Simulation summary

Compound & Space group & Case & Method & Remark & Result & measured \\
\hline
O₂PbZn & P4mm, No. 99 & - & LDA & doubtful & directionally averaged hole effective mass (harmonic mean) 0.839 mₑ & - \\
GeSSe & I212121 & - & HSE06@PBE & - & calculated energy band gap 2.79 eV & - \\
1T-vanadium ditelluride & - & +3% axial strain along [0001] at fixed cross-section & r2SCAN+rVV10 & - & net magnetic moment μ 0.44 μB/atom & - \\
Pt4GeSi & C2/m & at 6 GPa & GGA-PBEsol & - & lattice constant a 7.184 Å; lattice parameter b 3.911 Å; cell length c 7.206 Å; ρ_calc 15.79 g/cm³; average nearest-neighbor distance ⟨dNN⟩ 2.437 Å & - \\
NbO₄Ti & Pmn2₁, No. 31 & ε_biax = +1.2% in the (100) plane & SevenNet-l3i5 (machine-learned potential) & - & mean atomic volume 11.6 Å³ per atom & - \\
O₆SiTi₂ & C2, No. 5 & - & AM05 & doubtful & directionally averaged hole effective mass (harmonic mean) 1.886 mₑ & - \\
CrN₃Ti₂ & C2/c, No. 15 & - & PW91 & - & electronic density of states near the Fermi level (within about 0.4 eV) 0.490 states/eV per atom; near-EF spin polarization 0.38 %; maximum site-projected spin moment 1.815 μ_B & - \\
ordered Si₀.₅Ge₂.₅N₄ & Cc, No. 9 & -2.4% (001) biaxial strain, out-of-plane dimension fixed & r²SCAN & - & calculated direct gap Eg,dir 3.942 eV & - \\
BeAl & P-6m2 & at 4 GPa & LDA & - & electronic density of states near the Fermi level (within about 0.2 eV) 0.391 states/eV per atom; average vF 11.32 10⁵ m/s & - \\
Rh₃Se₈ & R3̄, No. 148 & - & GGA-PBEsol & - & ρ_calc 7.453 g/cm³; average nearest-neighbor distance ⟨dNN⟩ 2.455 Å; lattice constant a 8.462 Å; cell length c 10.14 Å; ⟨dNN⟩ (Rh site, 6-fold coordination) 2.480 Å & a = 8.489, c = 10.199 Å (diffraction) \\
cubic CaZrO3 & Pm-3m & started as Cmmm & vdW-DF-cx & - & structural energy difference relative to the Pm3̄m form 0.00 meV per atom & - \\
AlCuTi₂ & P4/mmm, No. 123 & sheared by +1.8% between the [001] and [110] axes & EAM (force field) & - & strain-induced change in total energy 0.742 meV per atom; shear stress component 0.824 GPa & - \\
Li₃ScSrTe₄ & P4̄3m, No. 215 & - & SevenNet-0+D3(BJ) (machine-learned potential) & - & softest optical mode frequency at q = 0 (negative if unstable) 33.45 cm^-1 & - \\
NiPdSi₂ & P4mm, No. 99 & - & GGA-PBE & - & electronic density of states near the Fermi level (within about 0.2 eV) 0.280 states/eV per atom; average vF 6.402 10⁵ m/s & - \\
Ca₂Ni₃O₈Zr₂ & I4/mmm, No. 139 & - & GGA-PBE & doubtful: it includes the strain energy of another functional's geometry & formation energy from the elements -1.91 eV per atom & - \\
AsCoRh & P6̄2m, No. 189 & external pressure of 6 GPa & GGA-PBEsol & - & calculated energy band gap 0.00 eV & - \\